With DFT-HSE06, we obtain for Y2OSeF2 (space group R-3m, #166) a calculated direct gap E_g,dir of 3.883 eV. With DFT-r2SCAN, we obtain for ordered PbHg2Se1.5S1.5 (space group P1, #1) a calculated direct gap E_g,dir of 1.598 eV. With mBJ, we obtain for RbN3 (space group R-3m) (on the lattice of KN3) a calculated direct gap E_g,dir of 5.888 eV. Calculations on In2Te5 (space group C2/m, #12) (uniaxially strained by +2.25% along [010]) with rVV10 yield a calculated direct gap E_g,dir of 0.667 eV. Calculations on Zn2MgS2Se (space group I-4m2, #119) (shear strain of +1.5% between the [110] and [001] directions) with DFT-HSE06 yield a calculated direct gap E_g,dir of 3.151 eV. With mBJ, we obtain for RbK2InCl4 (space group P2/m) (+0.75% biaxial strain in the (001) plane) a calculated direct gap E_g,dir of 4.540 eV. With rVV10, we obtain for S (space group P3221) (+1.5% uniaxial strain along [0001]) (remark: doubtful: it relaxed to a cell whose proportions differ from the given one's by over 8%) a calculated direct gap E_g,dir of 1.744 eV. When unstrained MgTe (F-43m) is measured, the band gap is 3.6 eV. Calculations on rock-salt MgTe (+1.5% (001) biaxial strain) with DFT-r2SCAN yield a calculated direct gap E_g,dir of 2.663 eV. With DFT-HSE06, we obtain for MoS3 (space group Pnma, #62) a calculated direct gap E_g,dir of 1.871 eV. When unstrained BaSbO3 (breathing-distorted cubic perovskite, Fm-3m) is measured, the smallest direct gap is 2.54 eV (powder, 300 K, diffuse reflectance spectroscopy). With GW (G0W0@r2SCAN), we obtain for BaSbO3 (space group R-3, #148) ((11-20) biaxial strain, ε_∥ = -2.25%, ε_⊥ = 0) a calculated direct gap E_g,dir of 2.966 eV. Experimentally, unstrained Se (P3221) has a smallest direct gap of 1.95 eV (at an unstated temperature). With HSE06+D3(BJ), we obtain for trigonal Se ((11-20) biaxial strain, ε_∥ = +1.6%, ε_⊥ = 0) a calculated direct gap E_g,dir of 1.678 eV. Calculations on PbCd3SSe3 (space group Pmm2) with DD-PBE0 yield a calculated direct gap E_g,dir of 2.290 eV. Calculations on ScAuS2 (space group R-3m, #166) with r2SCANh yield a calculated direct gap E_g,dir of 2.951 eV. Calculations on GeAs2Te4 (space group R-3m, #166) (+2.4% (0001) biaxial strain) with evGW0@r2SCAN (remark: doubtful) yield a calculated direct gap E_g,dir of 0.398 eV. Calculations on Zn3Ca2STe4 (space group R3m, #160) with DFT-HSE06 yield a calculated direct gap E_g,dir of 2.055 eV and a harmonic mean of the directional hole effective masses of 0.393 m_e. With evGW0@PBEsol, we obtain for Mg3CaSe4 (space group Cm, #8) (at a pressure of 3 GPa) a calculated direct gap E_g,dir of 3.283 eV.